{"compound": "rhombohedral VIn3O6", "space_group": "R3, #146", "system": "ferromagnetically ordered", "method": "mBEEF", "max. atomic spin moment ms [μ_B]": 1.894}
{"compound": "MnHgF2", "space_group": "C2/m", "method": "DFT-r2SCAN", "max. atomic spin moment ms [μ_B]": 4.611}
{"compound": "PtMn", "space_group": "P4/mmm", "system": "+1% biaxial strain in the (100) plane", "method": "DFT-PBEsol", "max. atomic spin moment ms [μ_B]": 3.543, "elastic strain energy [meV/atom]": 3.579, "mean in-plane stress σ∥ (positive = tensile) [GPa]": 4.150, "experimental value": "unstrained PtMn (tetragonal, P4/mmm): ordered moment 4.3 μB (for Mn, 290 K)"}
{"compound": "tetragonal DyGaH4F2", "space_group": "I4/mmm, #139", "method": "DFT-HSE06", "max. atomic spin moment ms [μ_B]": 4.921}
{"compound": "Cs4CrTe4", "space_group": "I-42m", "method": "DFT (LDA)", "max. atomic spin moment ms [μ_B]": 1.965, "magnetocrystalline anisotropy energy E_MCA (positive favors an easy axis) [meV/atom]": 0.006, "magnetocrystalline anisotropy energy per unit volume (positive values favor an easy axis) [MJ/m³]": 0.022, "mL (most magnetic element) [μ_B]": 0.005}
{"compound": "rhombohedral RbIn2TiCl6", "space_group": "R3, #146", "system": "-1.5% (0001) biaxial strain", "method": "DFT-HSE06", "remark": "doubtful: the run may have ended in a false, metastable or unconverged electronic or spin state", "max. atomic spin moment ms [μ_B]": 0.946}
{"compound": "monoclinic Cu2WO5", "space_group": "C2/m, #12", "method": "DFT-HSE06", "remark": "doubtful", "max. atomic spin moment ms [μ_B]": 0.737}
{"compound": "triclinic C7H7Cl2CuN7", "space_group": "P-1, #2", "method": "DFT (LDA)", "max. atomic spin moment ms [μ_B]": 0.487}
{"compound": "Sr2CoIn2O6", "space_group": "C2/m", "method": "DFT-HSE06", "max. atomic spin moment ms [μ_B]": 2.712}
{"compound": "H4NiO2F2", "space_group": "C2/m", "method": "rev-vdW-DF2", "max. atomic spin moment ms [μ_B]": 1.670, "median of the energy distribution of optical transitions [eV]": 11.97}
{"compound": "cubic nickel orthosilicate", "space_group": "Fd-3m, #227", "method": "MVS", "max. atomic spin moment ms [μ_B]": 1.674, "experimental value": "Ni2SiO4 (Pnma): ordered moment 2.08 μB (for Ni, 2 K, neutron powder diffraction)"}
{"compound": "C10H2CuF12O4", "space_group": "P-1", "system": "at 1 GPa", "method": "r2SCAN+D3(BJ)", "max. atomic spin moment ms [μ_B]": 0.661}
{"compound": "trigonal SrRuTeO6", "space_group": "P312, #149", "system": "-2.25% (0001) biaxial strain", "method": "DFT-HSE06", "max. atomic spin moment ms [μ_B]": 1.317, "elastic strain energy [meV/atom]": 13.95, "mean in-plane stress σ∥ (positive = tensile) [GPa]": -7.129}
{"compound": "monoclinic CaCoS2O8", "space_group": "C2/m, #12", "system": "uniaxially strained by +1% along [100], zero transverse strain", "method": "BEEF-vdW", "max. atomic spin moment ms [μ_B]": 2.666}
{"compound": "MnTe2", "space_group": "Cmce", "system": "+1.6% biaxial strain in the (001) plane", "method": "DFT-HSE06", "max. atomic spin moment ms [μ_B]": 3.898, "experimental value": "unstrained MnTe2 (cubic, Pa-3): ordered moment 5 μB (for Mn, 4.2 K)"}
{"compound": "orthorhombic CaMn2O5", "space_group": "Pmmn, #59", "system": "+1% axial strain in the [001] direction", "method": "AM05", "max. atomic spin moment ms [μ_B]": 2.421}
{"compound": "orthorhombic vanadium dioxide", "space_group": "Fmm2, #42", "system": "constrained to the TaO2 lattice", "method": "HSE06+D3(BJ)", "max. atomic spin moment ms [μ_B]": 0.966}
{"compound": "tetragonal Ta2Ag9Ni", "space_group": "P4/mmm, #123", "method": "DFT-r2SCAN", "remark": "doubtful", "max. atomic spin moment ms [μ_B]": 1.397}
{"compound": "trigonal CuAlF6", "space_group": "P-3, #147", "method": "DFT-r2SCAN", "remark": "doubtful", "max. atomic spin moment ms [μ_B]": 1.125}
{"compound": "hexagonal H4CoNBr3", "space_group": "P6_3, #173", "method": "DFT-r2SCAN", "max. atomic spin moment ms [μ_B]": 2.582}
{"compound": "trigonal plutonium sesquioxide", "space_group": "P-3m1, #164", "method": "r2SCAN+SOC", "max. atomic spin moment ms [μ_B]": 4.807, "max. abs. orbital moment on a single atom [μ_B]": 1.556, "experimental value": "ordered moment 0.6 μB (powder, for Pu, neutron diffraction below the Neel temperature of 19 K)"}
{"compound": "PbMn2F6", "space_group": "P-31m", "system": "spins ferromagnetic", "method": "PBEsol0", "max. atomic spin moment ms [μ_B]": 4.636}
{"compound": "tetragonal bilayer strontium ruthenate", "method": "DFT-PBEsol", "remark": "doubtful: two programs disagree under PBEsol", "max. atomic spin moment ms [μ_B]": 1.166}
{"compound": "tetragonal Co4Si", "space_group": "I4/m, #87", "system": "FM configuration", "method": "WC", "max. atomic spin moment ms [μ_B]": 1.077}